Computed values

Measurements on CaBi2 (Cmcm) find a volume of 30.82 Å³/atom (diffraction). optB88-vdW gives CaBi2 [Cmcm] a V/N of 32 Å3/atom. PET-OMat-S (machine-learned potential) gives YFeNiSi₂ [I4̄m2, No. 119] a V/N of 15 Å3/atom. PBE predicts that Al₅InAs₅P [Cm, No. 8] has a V/N of 24 Å3/atom. PBE+D3(BJ) predicts that WMoS₂Se₂ [Pm, No. 6] has a V/N of 18 Å3/atom. In the lab, Ge2N2O (Cmc21) shows a volume of 13.68 Å³/atom (diffraction). PBE gives Ge2N2O [Cmc21] a V/N of 14 Å3/atom. vdW-DF-cx predicts that lithium bismuthate [R3̄, No. 148] has a V/N of 13 Å3/atom. r²SCAN gives Sn₃SiC₄ [P4̄3m, No. 215] a V/N of 14 Å3/atom. r²SCAN gives Ta5NbCN2 [P1] a V/N of 13 Å3/atom. MACE-MPA-0+D3(BJ) (machine-learned potential) predicts that Be3ZnO4 [Amm2] has a V/N of 8 Å3/atom. In the lab, NaNO2 (Imm2) shows a volume of 13.83 Å³/atom (diffraction). LDA predicts that ferroelectric sodium nitrite has a V/N of 12 Å3/atom. PET-OMat-S+D3(BJ) (machine-learned potential) gives InSbY₃Al₃N₈ [Pm, No. 6] a V/N of 14 Å3/atom. Measurements on YHg (Pm-3m) find a volume of 24.92 Å³/atom (diffraction). PBEsol gives YHg [Pm3̄m, No. 221] a V/N of 25 Å3/atom. PBEsol predicts that Sr3AlN3 [P63/m] has a V/N of 19 Å3/atom. PBEsol predicts that β-germanium nitride has a V/N of 12 Å3/atom. PBE gives Sc₅InN₆ [C2/m, No. 12] a V/N of 12 Å3/atom. MACE-MPA-0+D3(BJ) (machine-learned potential) gives Li₆AsPO₈ [Pm, No. 6] a V/N of 10 Å3/atom.